Simulation summary

Formula & Space group & System & measured & Theory & Remark & Result \\
\hline
Pd$_{2}$Ni$_{3}$ & No. 71 & - & - & MACE-MPA-0 (machine-learned potential) & - & modulus of rigidity (Hill average) 61.65 GPa; E$_{VRH}$ 166.0 GPa \\
alpha-Zr & No. 194 & - & band gap = 0 eV (a metal, no gap) & PW91 & - & theoretical VBM–CBM gap 0.00 eV \\
WMoS2Se2 & Pm & Sb substituting for Mo (site 2 of 2), 1 in 4 & - & HSE03 & doubtful & total spin moment m$_{s}$ of the cell 0.992 μ_B \\
HfTaN$_{2}$ (11$\bar{2}$0) & No. 187 & 6.1-Å-thick slab & - & PBE & - & mean density of states in a window of roughly ±0.2 eV centred on E$_{F}$ 0.441 states/eV per atom \\
Ti2AlN & P63/mmc & (11-20) surface, 7.5 Å film & - & LDA & - & work function Φ 3.40 eV \\
beta-GaN (110) & - & 6.4-Å-thick slab & GaN (wurtzite, P63mc): electron affinity = 4.1 eV (298 K) & PBEsol & - & E$_{vac}$ − E$_{CBM}$ 4.17 eV \\
TiNbSi$_{2}$ & No. 71 & - & - & PET-OMat-S (machine-learned potential) & - & V/N 15.4 Å³/atom \\
Li$_{2}$Au$_{5}$ (110) & No. 12 & 8.0-Å-thick slab & - & PBEsol & - & theoretical VBM–CBM gap 0.00 eV \\
vacancy-ordered double perovskite Cs2TeCl6 & Fm-3m & (111) surface, 6.0 Å film & - & PBEsol & - & VBM depth below vacuum 6.06 eV \\
NbWMo & - & (010) film, about 9 Å thick (on the ordered crystal's own axes), with Co for the outermost Mo & - & PBE & - & total magnetic moment per atom 0.16 μB per atom \\
Ga4AlAs5 & Cm & (11-20) surface, 4.0 Å film & - & LDA & - & E$_{vac}$ − E$_{CBM}$ 3.73 eV \\
HfZrO$_{4}$ (100) & No. 59 & 7.1-Å-thick slab & - & PBEsol & - & average nearest-neighbor distance 2.008 Å; geometric slab thickness excluding atomic radii 5.702 Å; minimum atomic pair distance r$_{min}$ 1.987 Å \\
In$_{2}$AlGaAs$_{3}$Sb & No. 6 & - & - & PET-MAD-S 1.6 (machine-learned potential) & - & v$_{L}$ (polycrystal) 4.299 km s⁻¹; aggregate shear-wave velocity V$_{S}$ 2.381 km s⁻¹; Debye temperature Θ$_{D}$ from the average sound velocity 263.3 K \\
BaSrNiWO$_{6}$ & No. 216 & La substitutional on Ba, 1 out of 4 & - & PBEsol & - & total spin moment m$_{s}$ of the cell 7 μ_B; highest spin magnetic moment among all atomic sites 1.440 μ_B \\
thorite (ThSiO$_{4}$) & - & (110) facet, 12.6-Å-thick slab & - & r²SCAN & - & E$_{vac}$ − E$_{CBM}$ 2.50 eV \\
LaScSi$_{2}$O$_{7}$ & No. 5 & N substitutional on O (site 3 of 4), dopant: N, 7.14% & - & PBEsol & - & total spin moment m$_{s}$ of the cell 1 μ_B; highest spin magnetic moment among all atomic sites 0.691 μ_B \\